At the PBEsol level, MnFe2 in P-3m1, trigonal (-3% equibiaxial strain in (0001)) shows a lattice parameter a of 3.808 Å, a unit cell dimension c of 4.903 Å, a mass density of 8.987 g/cm3, a mean nearest-neighbour distance of 2.341 Å, a shortest Mn–neighbor distance in the first coordination shell of 2.338 Å and a first-shell Mn bond distance (max.) of 2.471 Å.
According to PBEsol, InGaAsSb in R3m has a lattice parameter a of 4.308 Å, a unit cell dimension c of 21.35 Å, a mass density of 5.535 g/cm3, a mean nearest-neighbour distance of 2.609 Å, a shortest In–neighbor distance in the first coordination shell of 2.629 Å and a first-shell In bond distance (max.) of 2.741 Å.
At the PBEsol level, PbSiGe2 in P3m1 shows a lattice parameter a of 4.170 Å, a unit cell dimension c of 6.921 Å, a mass density of 6.062 g/cm3, a mean nearest-neighbour distance of 2.492 Å, a shortest Ge–neighbor distance in the first coordination shell of 2.413 Å and a first-shell Ge bond distance (max.) of 2.724 Å.
At the PBEsol level, B1 TbAs shows a lattice parameter a of 5.759 Å, a mass density of 8.133 g/cm3, a mean nearest-neighbour distance of 2.879 Å, a shortest Tb–neighbor distance in the first coordination shell of 2.879 Å and a first-shell Tb bond distance (max.) of 2.879 Å. Measurements on it find a = 5.824 Å.
According to PBEsol, In2GaAlSbAs3 in Cm has a lattice parameter a of 14.11 Å, a unit-cell parameter b of 4.230 Å, a unit cell dimension c of 7.336 Å, a mass density of 5.181 g/cm3, a mean nearest-neighbour distance of 2.547 Å and a lattice parameter β (conventional cell) of 100.0 deg.
At the r2SCAN+D3(BJ) level, trigonal Se in P3221, trigonal (+1% equibiaxial strain in (0001)) (remark: doubtful) shows a lattice parameter a of 4.360 Å. Measurements on unstrained Se (gray, hexagonal, P3121) find a = 4.364, c = 4.959 Å.
At the PBE level, Al7PAs6 in Imm2 (-0.5% biaxial strain in the (001) plane) shows a lattice parameter a of 4.015 Å, a unit-cell parameter b of 28.09 Å, a unit cell dimension c of 5.725 Å, a mass density of 3.443 g/cm3, a mean nearest-neighbour distance of 2.452 Å and a shortest As–neighbor distance in the first coordination shell of 2.470 Å.
At the PBEsol level, Tl8C4Te2SeS in R3m, rhombohedral (-1% equibiaxial strain in (11-20)) shows a lattice parameter a of 4.000 Å, a unit cell dimension c of 84.73 Å, a mass density of 8.613 g/cm3, a mean nearest-neighbour distance of 2.394 Å, a shortest S–neighbor distance in the first coordination shell of 2.636 Å and a first-shell S bond distance (max.) of 2.781 Å.
According to PBEsol, Ti12In2TlSn in P-6m2, hexagonal (ε_[0001] = +0.75%, uniaxial) has a lattice parameter a of 5.828 Å, a unit cell dimension c of 9.536 Å, a mass density of 6.672 g/cm3, a mean nearest-neighbour distance of 2.889 Å, a shortest Sn–neighbor distance in the first coordination shell of 2.912 Å and a first-shell Sn bond distance (max.) of 2.914 Å.
According to PBEsol, C2Si3 in Cm, monoclinic (ε_[100] = -1.2%, uniaxial) has a lattice parameter a of 16.89 Å, a unit-cell parameter b of 3.145 Å, a unit cell dimension c of 4.625 Å, a mass density of 3.033 g/cm3, a mean nearest-neighbour distance of 1.830 Å and a shortest C–neighbor distance in the first coordination shell of 1.567 Å.
At the PBE level, SnSiGe2 in P3m1, trigonal (P3m1 chemical order, 33% hetero-pairs) shows a lattice parameter a of 4.177 Å, a unit cell dimension c of 20.49 Å, a mass density of 4.698 g/cm3 and a mean nearest-neighbour distance of 2.501 Å.
At the PBE+U level, BaLuMn2O5 in P4/nmm, tetragonal shows a lattice parameter a of 5.565 Å and a unit cell dimension c of 7.706 Å.